When NiSi2 [Fm-3m] (at 8 GPa) is calculated with GFN1-xTB (tight binding), the average volume per atom is 14.0 Å^3/atom. Experiment gives NiSi2 (Fm-3m) at ambient pressure a volume of 13.17 Å³/atom (diffraction).

We ran PBEsol on gamma-CuBr [F-43m] and found that its average volume per atom is 21.8 Å^3/atom. In experiments on CuBr (F-43m), the volume is 23.03 Å³/atom (diffraction).

We ran PBEsol on W3MoO12 [P4] and found that its average volume per atom is 13.5 Å^3/atom.

When Hf₆CO [P312, #149] is calculated with r2SCAN, the average volume per atom is 17.6 Å^3/atom.

We ran r2SCAN on WNbCo6 [P4/mmm] and found that its average volume per atom is 11.5 Å^3/atom.

We ran SevenNet-l3i5 (machine-learned potential) on GaB₃As₂Sb₂ [P3m1, #156] (under uniaxial strain of +0.8% in the [0001] direction) and found that its average volume per atom is 18.0 Å^3/atom.

When Hf3ZrO8 [P-4m2] is calculated with PBE, the average volume per atom is 11.4 Å^3/atom.

When W₅V₂N₇ [Amm2, #38] is calculated with PET-MAD-S 1.6 (machine-learned potential), the average volume per atom is 9.8 Å^3/atom.

We ran GFN1-xTB (tight binding) on Pb₅STe₄ [I4/mmm, #139] (P = 0.5 GPa) and found that its average volume per atom is 28.6 Å^3/atom.

When AlCoNi [F4̄3m, #216] (under biaxial strain of -0.75% in the (001) plane) is calculated with PBE, the average volume per atom is 13.7 Å^3/atom.

When TaNbC2 [P4/mmm] is calculated with PBE, the average volume per atom is 11.2 Å^3/atom.

We ran LDA on rock-salt AgCl [Fm3̄m, #225] (under biaxial strain of -1% in the (001) plane) and found that its average volume per atom is 19.1 Å^3/atom. Experiment gives unstrained AgCl (Fm-3m) a volume of 21.33 Å³/atom (diffraction).

We ran r2SCAN on Al₄P₂AsSb [Pmm2, #25] (under uniaxial strain of +1% in the [010] direction) and found that its average volume per atom is 23.2 Å^3/atom.

When GeSiO₄ [F4̄3m, #216] is calculated with SCAN, the average volume per atom is 19.0 Å^3/atom.

We ran PBE on AlMnO₃ [P1̄, #2] and found that its average volume per atom is 9.7 Å^3/atom.

We ran SevenNet-l3i5 (machine-learned potential) on Zn₄TeO₇ [F4̄3m, #216] and found that its average volume per atom is 13.8 Å^3/atom.

When WTaSSe₃ [P3m1, #156] (under uniaxial strain of -4.5% in the [112̄0] direction) is calculated with PBE+D3(BJ), the average volume per atom is 19.4 Å^3/atom.

When cubic BaTiO3 [Pm-3m] (+4.5% uniaxial strain along [001]) is calculated with PET-MAD-S 1.6 (machine-learned potential), the average volume per atom is 13.0 Å^3/atom. In experiments on unstrained BaTiO3 (Pm-3m), the volume is 13.14 Å³/atom (298 K, diffraction).

When AlSc₂GaN₄ [I4/mmm, #139] (P = 6 GPa) is calculated with SevenNet-0 (machine-learned potential), the average volume per atom is 10.2 Å^3/atom.

When Ge₈SiC [Imm2, #44] is calculated with PBE, the average volume per atom is 20.9 Å^3/atom.

When CuAgCl₂ [R3m, #160] (P = 1.5 GPa) is calculated with PBE, the average volume per atom is 22.3 Å^3/atom.

When In₂ScP₂As [P6̄m2, #187] is calculated with LDA, the average volume per atom is 26.5 Å^3/atom.

We ran PBEsol on AgLi₃Br₄ [R3̄m, #166] and found that its average volume per atom is 20.7 Å^3/atom.

We ran PBE+D3(BJ) on 1T-HfSe₂ [P3̄m1, #164] and found that its average volume per atom is 24.2 Å^3/atom.